First-principles data

- Mo2Nb2O11 (R-3m): r²SCAN+D3(BJ) lattice constant a 5.644 Å, lattice constant c 25.09 Å
- LTO CuLa2O4, P on the O site (6-fold site), 1-in-16 replacement: HSE06 hybrid DFT substitution energy 4.2 eV
- Ga3TeSeS (Cm): PET-OMAD-S+D3(BJ) (machine-learned potential) formation energy -0.5 eV/atom
- NbW4Mo (P3m1): r²SCAN+SOC density of states within about 0.2 eV of the Fermi level 0.353 states/eV per atom
- In3B2PAs4 (Imm2), (100) surface, 7.6 Å film: rev-vdW-DF2 work function 4.5 eV
- ZnRh2Ta (I4/mmm), (100) surface plane, 8.1 Å slab: r2SCAN meta-GGA mean distance to the nearest neighbour 2.624 Å, distance between the film's outermost nuclei 6.468 Å, shortest distance between two atoms 2.592 Å
- B6N3P2As (P3m1), neutral missing As atom, 48-atom supercell: MN12-SX density of states within about 0.4 eV of the Fermi level 0.056 states/eV per atom
- AlPt2Ba2 (R-3m), (10-10) surface plane, 6.3 Å slab: HSE06 hybrid DFT calculated band gap 0.0 eV
- α-UNa2O4, (100) surface plane, 8.5 Å slab: r2SCAN meta-GGA surface energy 0.6 J/m2
- K2LiBO3 (C2), Be substituting for B, 1 in 4: r²SCAN+D3(BJ)-ATM net spin moment of the cell 1 μB, largest spin moment on one atom 0.459 μB
- La5As4Sb (Immm), Ge on the As site (site 1 of 2), 1-in-12 replacement: r2SCAN meta-GGA substitution energy 2.5 eV
- Cd3Hg2ZnTe6 (P1), neutral Te vacancy (site 1 of 6), 36-atom cell, from the pure elements: r2SCAN meta-GGA (remark: doubtful: it includes the strain energy of another functional's geometry) formation energy 1.7 eV
- Nb3LiO8 (Cmcm): MGGAC calculated widest gap near the Fermi level 3.282 eV, calculated gap between filled and empty levels 3.282 eV; vs experimental value: Nb3LiO8 (P21/c): band gap = 3.76 eV (powder, diffuse reflectance)
- Sn4GeS5Se5, 2D form: HSEsol (remark: doubtful) ionization energy 6.9 eV
- Sn3Se4 (R-3m): rVV10 lowest optical phonon at the zone centre (negative if imaginary) 17.51 cm⁻¹
- PtS (P42/m): r2SCAN meta-GGA formation energy -0.5 eV/atom; vs experimental value: PtS (cooperite, P42/mmc): formation enthalpy = -81.6 kJ/mol
- W2Se3Te (P2/m), sheet, 1 layer: r²SCAN+D3(BJ)-ATM hole mass (harmonic mean over directions) 0.440 m_e
- In3Sc2YN6 (Pmm2): HSE06 hybrid DFT calculated widest gap near the Fermi level 2.343 eV, calculated gap between filled and empty levels 2.343 eV
- VMo3Ru12 (Imm2): HISS density of states within about 0.4 eV of the Fermi level 0.867 states/eV per atom
- Mo2Ru4CuAl (R-3m): r2SCAN meta-GGA density of states within about 0.4 eV of the Fermi level 0.357 states/eV per atom
- wurtz-stannite ZnCu2SiS4, Cd on the Si site, 1-in-4 replacement: DFT-LDA (remark: doubtful: it includes the strain energy of another functional's geometry) substitution energy 2.0 eV
- Zr2HfN (Immm), (010) surface plane, 8.8 Å slab: HSE06 hybrid DFT (remark: doubtful: it includes the strain energy of another functional's geometry) surface energy 1.8 J/m2
- Mg3BN3 (P63/mmc), Mo substituting for Mg (4-fold site), 1 in 24: HSE06 hybrid DFT lattice constant a 3.535 Å, lattice constant c 15.90 Å, mean distance from the doped site to its 4 nearest neighbours 2.049 Å, change in volume per atom -0.675 %
- Au4Mg5Ge (P4/mmm), (101) surface plane, 9.5 Å slab: v2-sregTM (remark: doubtful) density of states within about 0.2 eV of the Fermi level 0.291 states/eV per atom
- ReAgKBr6 (P312): DFT (PBEsol) net magnetic moment 0.3 μB/atom
- LiLa2SbO6 (P21/c), (010) surface, 11.5 Å film: DFT (PBEsol) ionization energy 5.8 eV
- ZnCd4Se4S (P1): HSE06 hybrid DFT mean distance from Se to its 4 nearest neighbours 2.622 Å
- CdBeSe2 (I-42d): SCAN mean electron effective mass 0.18 m_e
- Nb4CoP (P4/mcc), As substituting for P, 1 in 4: PET-MAD-S 1.6 (machine-learned potential) substitution energy 0.9 eV
- Pt2NiCu3, (001) film, about 11 Å thick (on the ordered crystal's own axes), with Co for the outermost Cu: r2SCAN meta-GGA net magnetic moment 0.6 μB/atom
- monoclinic ZrO2 (P21/c), Ca on the Zr site, 1-in-8 replacement: DD-RSH-CAM calculated gap between filled and empty levels 3.117 eV, net spin moment of the cell 2 μB, largest spin moment on one atom 0.806 μB
- Ni2PtCo3 (C2/m): N12 density of states within about 0.2 eV of the Fermi level 1.219 states/eV per atom, spin polarisation near the Fermi level -75.50 %, largest spin moment on one atom 1.704 μB